Computed values

Calculations on VPbO$_2$ [R-3m, No. 166] with MACE-MPA-0 (machine-learned potential) yield an atomic volume of 15.0 Å3/atom.

With rev-vdW-DF2, we obtain for CdSnZn$_2$O$_4$ [Imm2, No. 44] an atomic volume of 16.1 Å3/atom.

With SOGGA, we obtain for triclinic cupric tungstate (+2% uniaxial strain along [001]) an atomic volume of 11.1 Å3/atom. In experiments on unstrained CuWO4 (P-1), the volume is 11.02 Å³/atom (diffraction).

Calculations on CsCaBiBr$_6$ [P-31m, No. 162] with HSE06 yield an atomic volume of 42.8 Å3/atom.

With PBEsol, we obtain for LuPd$_2$Sb [Fm-3m, No. 225] an atomic volume of 18.3 Å3/atom.

Calculations on orthorhombic TiNiSi [Pnma, No. 62] (+2% uniaxial strain along [100]) with CHGNet 0.3.0 (machine-learned potential) yield an atomic volume of 13.3 Å3/atom. In experiments on unstrained TiNiSi (Pnma), the volume is 13.19 Å³/atom (diffraction).

Calculations on Ba$_2$BiTaO$_6$ [C2/m, No. 12] with SCAN yield an atomic volume of 15.7 Å3/atom.

Calculations on Fe2CoNi8 [C2/m] with SevenNet-l3i5 (machine-learned potential) yield an atomic volume of 10.9 Å3/atom.

Calculations on VRu4Ge3 [I4/mmm] with PET-OMat-S (machine-learned potential) yield an atomic volume of 13.9 Å3/atom.

Calculations on Sr$_2$IrPt$_3$In$_4$ [P-4m2, No. 115] with GAM yield an atomic volume of 24.8 Å3/atom.

Calculations on MgTiHgGa [Pmmm, No. 47] with PBEsol yield an atomic volume of 17.4 Å3/atom.

With HSE06+D3, we obtain for C$_{10}$H$_{10}$Cl$_2$CdN$_6$O$_2$ [P-1, No. 2] an atomic volume of 10.9 Å3/atom.

Calculations on N-diniobium pentoxide [C2/m, No. 12] (-2.4% biaxial strain in the (001) plane) with r2SCAN+D3(BJ)-ATM yield an atomic volume of 13.5 Å3/atom. In the lab, unstrained Nb2O5 (C2/c) shows a volume of 11.91 Å³/atom (diffraction).

With LDA, we obtain for MoCr5 [Cmmm] an atomic volume of 11.6 Å3/atom.

Calculations on Mo$_3$Ir$_4$Co [Cmm2, No. 35] with r2SCAN+rVV10 yield an atomic volume of 14.2 Å3/atom.

Calculations on InCuAl$_2$O$_4$ [P-6m2, No. 187] with MACE-MPA-0 (machine-learned potential) yield an atomic volume of 11.4 Å3/atom.

With r2SCAN, we obtain for BaAgPTe$_4$ [I-4, No. 82] an atomic volume of 39.7 Å3/atom.

With r2SCAN, we obtain for MgLa2CoAg [P4/mmm] an atomic volume of 26.6 Å3/atom.

With r2SCAN, we obtain for Ba$_2$TiSnO$_6$ [Fm-3m, No. 225] an atomic volume of 13.4 Å3/atom.

With PET-OMat-S (machine-learned potential), we obtain for Heusler Ni$_2$VAl an atomic volume of 12.1 Å3/atom.

Calculations on infinite-layer SrCuO2 [P4/mmm] (+1.5% uniaxial strain along [001]) with rMS-RPBEl yield an atomic volume of 13.9 Å3/atom.

Calculations on CB$_4$Cl$_6$O [R3m, No. 160] (at 4 GPa) with PET-MAD-S 1.6+D3(BJ) (machine-learned potential) yield an atomic volume of 17.6 Å3/atom. As measured, CB4Cl6O (R3m) at ambient pressure has a volume of 22.69 Å³/atom (292 K, diffraction).

Calculations on full-Heusler HfNi$_2$Sn [Fm-3m, No. 225] with HSE06 yield an atomic volume of 15.1 Å3/atom. Experiment gives it a volume of 15.19 Å³/atom (diffraction).

Calculations on Cu$_3$CS$_4$ [I-42m, No. 121] (-1% uniaxial strain along [001]) with PET-MAD-S 1.6 (machine-learned potential) yield an atomic volume of 15.3 Å3/atom.